Computed values

C24H12Cl4N4O2S8 (P-1) (at 3 GPa) was studied in r2SCAN+D3(BJ), where its unit-cell edge length a equals 3.503 Å, its lattice constant b equals 11.46 Å, its lattice parameter c equals 15.40 Å, its density equals 2.168 g/cm³, its nearest-neighbor distance averaged over all atoms equals 1.302 Å and its smallest first-neighbour distance of sulfur equals 1.708 Å. Experiment gives C24H12Cl4N4O2S8 (P-1) a = 3.757, b = 12.243, c = 15.804 Å (293.1 K, X-ray diffraction, on the paper's own axes).
Within r2SCAN meta-GGA, AlBiS (Cmc21) (-3% biaxial strain in the (001) plane) is found to have a unit-cell edge length a of 3.348 Å, a lattice constant b of 14.96 Å, a lattice parameter c of 6.309 Å, a density of 5.634 g/cm³, a nearest-neighbor distance averaged over all atoms of 2.410 Å and a smallest first-neighbour distance of aluminum of 2.253 Å.
Cd5Mg2Te7 (R3m) (-2.4% uniaxial strain along [0001]) was studied in r2SCAN meta-GGA, where its unit-cell edge length a equals 4.653 Å, its lattice parameter c equals 77.16 Å, its density equals 5.178 g/cm³, its nearest-neighbor distance averaged over all atoms equals 2.804 Å, its smallest first-neighbour distance of cadmium equals 2.818 Å and its maximum distance from Cd to its first-shell neighbors equals 2.833 Å.
C26H12Br4FeO2S12 (C2/c) (+1% biaxial strain in the (001) plane) was studied in r2SCAN+D3(BJ), where its unit-cell edge length a equals 39.96 Å, its lattice constant b equals 6.979 Å, its lattice parameter c equals 12.84 Å, its density equals 2.156 g/cm³, its nearest-neighbor distance averaged over all atoms equals 1.402 Å and its smallest first-neighbour distance of hydrogen equals 1.080 Å. In experiments on C26H12Br4FeO2S12 (C2/c), a = 39.69, b = 7.01, c = 13.14 Å (296.1 K, X-ray diffraction, on the paper's own axes).